| compound | space group | system | experiment | functional | remark | result |
|---|---|---|---|---|---|---|
| orthorhombic GeS | - | ε = +2% along [001], all other strain components zero | unstrained GeS (orthorhombic layered, Pnma): hole mass 2.44 m_e (along c, 77 K, ARPES) | DFT (LDA) | - | hole mass (harmonic mean over directions) 0.364 m_e |
| Pt4SeS7 | - | sheet | - | DFT-r2SCAN | - | hole mass (harmonic mean over directions) 0.744 m_e |
| Bi2Te2Se | R3m | - | - | PBE+D3(BJ) | - | hole mass (harmonic mean over directions) 0.098 m_e |
| PbCdSe2 | P3m1 | - | - | DFT-PBEsol | doubtful | hole mass (harmonic mean over directions) 0.597 m_e |
| Zn3STe2 | C222 | - | - | AM05 | - | hole mass (harmonic mean over directions) 0.236 m_e |
| Cs2Sn2Cl3Br3 | Pmm2 | +1.2% biaxial strain in the (001) plane | - | DFT-r2SCAN | - | hole mass (harmonic mean over directions) 0.154 m_e; energy relative to the unstrained cell 0.956 meV/atom; mean in-plane stress, positive in tension 0.327 GPa |
| SnHf3O8 | P3m1 | +0.5% biaxial strain in the (0001) plane | - | DFT (LDA) | - | hole mass (harmonic mean over directions) 1.681 m_e; energy relative to the unstrained cell 0.332 meV/atom; mean in-plane stress, positive in tension 0.433 GPa |
| SrC2N2O2 | C2/c | - | - | DFT-PBEsol | - | hole mass (harmonic mean over directions) 1.964 m_e |
| CdI2 | - | atomically thin sheet | - | PW91 | - | hole mass (harmonic mean over directions) 0.752 m_e |
| tetragonal PbTiO3 | P4mm | +1% biaxial strain in the (001) plane | - | revTPSS | - | hole mass (harmonic mean over directions) 0.469 m_e |
| cubic RbZnF3 | - | +2% (110) biaxial strain | - | DFT-PBEsol | doubtful | hole mass (harmonic mean over directions) 1.232 m_e |
| GeTiO4 | P63mc | - | - | DFT (LDA) | doubtful | hole mass (harmonic mean over directions) 2.423 m_e |
| Li7NbO6 | R3 | biaxially strained by +2% in the (0001) plane, cell otherwise fixed | - | DFT-PBE | - | hole mass (harmonic mean over directions) 1.232 m_e |
| calcite LuBO3 | R-3c | +2% (0001) biaxial strain | - | DFT-PBEsol | - | hole mass (harmonic mean over directions) 1.290 m_e; energy relative to the unstrained cell 7.362 meV/atom; mean in-plane stress, positive in tension 5.448 GPa |
| tetragonal scheelite NaO4I | - | +3% (001) biaxial strain | - | optB88-vdW | doubtful | hole mass (harmonic mean over directions) 3.607 m_e |
| Cd2SSe | R3m | - | - | DFT (LDA) | - | hole mass (harmonic mean over directions) 0.151 m_e |
| orthorhombic NbPO5 | Pnma | - | - | DFT-PBEsol | doubtful | hole mass (harmonic mean over directions) 1.904 m_e |
| V2O5 | Cm | - | - | WC | doubtful | hole mass (harmonic mean over directions) 1.602 m_e |
| CaZnO2 | Cmmm | - | - | DFT-r2SCAN | - | hole mass (harmonic mean over directions) 3.518 m_e |
| La2ScAlO6 | P4/mmm | - | - | optB86b-vdW | - | hole mass (harmonic mean over directions) 0.760 m_e |
| W2S3Te | Imm2 | ε = +1% along [100], all other strain components zero | - | rev-vdW-DF2 | doubtful: the gap is so narrow that the bands may be inverted | hole mass (harmonic mean over directions) 1.957 m_e |
| TiSn2S4Se2 | P-3m1 | - | - | PBE+D3(BJ) | doubtful: the gap is so narrow that the bands may be inverted | hole mass (harmonic mean over directions) 0.403 m_e |
| Pb2SnTiO6 | P21/c | biaxially strained by +3% in the (001) plane, cell otherwise fixed | - | DFT (LDA) | doubtful | hole mass (harmonic mean over directions) 1.108 m_e |
| LaGaSc2O6 | R3 | biaxially strained by -3.6% in the (10-10) plane, cell otherwise fixed | - | DFT-PBE | - | hole mass (harmonic mean over directions) 1.721 m_e; mean in-plane stress, positive in tension -14.03 GPa |
| SnPtS4 | P3m1 | -0.8% biaxial strain in the (0001) plane | - | WC | doubtful | hole mass (harmonic mean over directions) 1.385 m_e |
| SnSi6C7 | R3m | - | - | GFN1-xTB (tight binding) | - | hole mass (harmonic mean over directions) 1.624 m_e |
| Cs2PbGeI6 | P4/mmm | at 1.5 GPa | - | AM05 | - | hole mass (harmonic mean over directions) 0.071 m_e |
| I-AuBr | - | +3% (001) biaxial strain | - | optB88-vdW | - | hole mass (harmonic mean over directions) 0.529 m_e; energy relative to the unstrained cell 3.483 meV/atom; mean in-plane stress, positive in tension 0.617 GPa |
| SrCeO3 | P3m1 | biaxially strained by -3% in the (0001) plane, cell otherwise fixed | - | DFT-PBE | doubtful | hole mass (harmonic mean over directions) 4.243 m_e |
| SnTi2O6 | C222 | - | - | DFT-r2SCAN | doubtful | hole mass (harmonic mean over directions) 2.801 m_e |
| In7AlP7As | Pm | +1% (001) biaxial strain | - | DFT-r2SCAN | - | hole mass (harmonic mean over directions) 0.196 m_e; energy relative to the unstrained cell 2.271 meV/atom; mean in-plane stress, positive in tension 1.437 GPa |
| LaScO3 | P3m1 | - | - | DFT (LDA) | - | hole mass (harmonic mean over directions) 2.051 m_e |